Calculations on MgSnPbSe₃ (space group Imm2, no. 44) with PBEsol yield a formation energy from the elements of -0.71 eV/atom.

With r2SCAN, we obtain for Pt2ZrTeSe5 (space group Cm) a formation energy from the elements of -0.72 eV/atom.

Calculations on C₁₂H₁₈Cd₂Cl₄N₆Se₂ (space group P-1, no. 2) with PET-OMat-S+D3(BJ) (machine-learned potential) yield a formation energy from the elements of -0.28 eV/atom.

Calculations on SnZrSe3Te (space group Pm) with MS-B86bl (remark: doubtful: it includes the strain energy of another functional's geometry) yield a formation energy from the elements of -0.69 eV/atom.

With MACE-MPA-0 (machine-learned potential), we obtain for Ni₉PdFe₂ (space group P4/mmm, no. 123) a formation energy from the elements of -0.05 eV/atom.

Calculations on Pd3Ga (space group P63/mmc) with PBEsol yield a formation energy from the elements of -0.46 eV/atom.

With LDA, we obtain for nickel monogermanide (NiGe) (space group P2₁3, no. 198) a formation energy from the elements of -0.23 eV/atom.

Calculations on NbHfSr₂Se₆ (space group P4/mmm, no. 123) with optB88-vdW yield a formation energy from the elements of -1.39 eV/atom.

Calculations on InTi₂Te₄ (space group P2/m, no. 10) with SG4 (remark: doubtful: it includes the strain energy of another functional's geometry) yield a formation energy from the elements of -0.56 eV/atom.

With PBEsol, we obtain for CrAg5P (space group P4/mmm) (remark: not the ground state) a formation energy from the elements of 0.29 eV/atom.

With SOGGA, we obtain for Zn₄CdMg₂O₇ (space group R3m, no. 160) (remark: doubtful: it includes the strain energy of another functional's geometry) a formation energy from the elements of -1.66 eV/atom.

Calculations on ordered LaZn₁.₅Hg₂.₅ (space group C2, no. 5) with optB88-vdW (remark: doubtful: it includes the strain energy of another functional's geometry) yield a formation energy from the elements of -0.37 eV/atom.

Calculations on TiNb₄C₅ (space group R-3m, no. 166) with PET-OMat-S (machine-learned potential) yield a formation energy from the elements of -0.60 eV/atom.

Calculations on Ga₄Ti₃ (space group Immm, no. 71) with r2SCAN (remark: doubtful: it includes the strain energy of another functional's geometry) yield a formation energy from the elements of -0.44 eV/atom.

Calculations on CuRh₈ (space group I4/mmm, no. 139) with PBEsol yield a formation energy from the elements of 0.06 eV/atom.

With r2SCAN, we obtain for Al₂CoNi₂Nb (space group Pmma, no. 51) a formation energy from the elements of -0.42 eV/atom.

With MACE-MPA-0 (machine-learned potential), we obtain for HgAgPS₂O₂ (space group C2, no. 5) a formation energy from the elements of -0.83 eV/atom.

Calculations on zirconium dialuminide (ZrAl₂) (space group I4₁/amd, no. 141) with r2SCAN yield a formation energy from the elements of -0.57 eV/atom. In the lab, ZrAl2 (C14 Laves, MgZn2 type (hP12), P63/mmc) shows a formation enthalpy of -168.9 kJ/mol, or -0.5835 eV/atom (298 K, solution calorimetry in liquid Al).

With PBEsol, we obtain for MoVTa₃C₅ (space group Cm, no. 8) a formation energy from the elements of -0.48 eV/atom.

Calculations on TlRb₂Br₃ (space group Immm, no. 71) with r2SCAN yield a formation energy from the elements of -1.74 eV/atom.

With rev-vdW-DF2, we obtain for magnesium nitride chloride (Mg₂NCl) (space group P-6m2, no. 187) a formation energy from the elements of -0.58 eV/atom.

With TM, we obtain for BiScSr₂O₆ (space group Fm-3m, no. 225) a formation energy from the elements of -2.54 eV/atom.

With MACE-MPA-0 (machine-learned potential), we obtain for Cd₂Hg₂STe₃ (space group Pmmm, no. 47) a formation energy from the elements of -0.18 eV/atom.

Calculations on W₂La₂C₃ (space group C2/m, no. 12) with r2SCAN yield a formation energy from the elements of -0.29 eV/atom.